Within PBEsol, W3V2C2N3 (space group P-6m2) is found to have a resistivity at 300 K of 57 μΩ cm.

AlPdLi2 (space group F-43m) (same cell size and shape as Li2AgAl) was studied in PBEsol, where its resistivity at 300 K equals 9 μΩ cm.

Within r2SCAN, La2Rh (space group P-3m1) is found to have a resistivity at 300 K of 70 μΩ cm.

IrRu (space group P3m1) was studied in r2SCAN, where its resistivity at 300 K equals 9 μΩ cm.

Within PBEsol, Rh7Ti (space group Fm-3m) is found to have a resistivity at 300 K of 8 μΩ cm.

Within PBEsol, TiNbAl2 (space group P4/mmm) is found to have a resistivity at 300 K of 20 μΩ cm.

Within r2SCAN, Ti2PtNiCu2Al2 (space group P-4m2) is found to have a resistivity at 300 K of 60 μΩ cm.

Within PBEsol, CuY3 (space group P4/mmm) is found to have a resistivity at 300 K of 59 μΩ cm.

Within r2SCAN, ZnTi5 (space group P4/mmm) is found to have a resistivity at 300 K of 79 μΩ cm.

Within PBEsol, Rh2Zr (space group P6_3/mmc) is found to have a resistivity at 300 K of 27 μΩ cm.

LaGeAl (space group P6_3/mmc) was studied in PBEsol, where its resistivity at 300 K equals 38 μΩ cm. Experimentally, LaGeAl (body-centred tetragonal, LaPtSi type, I41md) has a resistivity of 68 μΩ cm (single crystal, 300 K).

AuTa (space group P4/nmm) (superlattice, 4/4 stacking) was studied in r2SCAN, where its resistivity at 300 K equals 29 μΩ cm.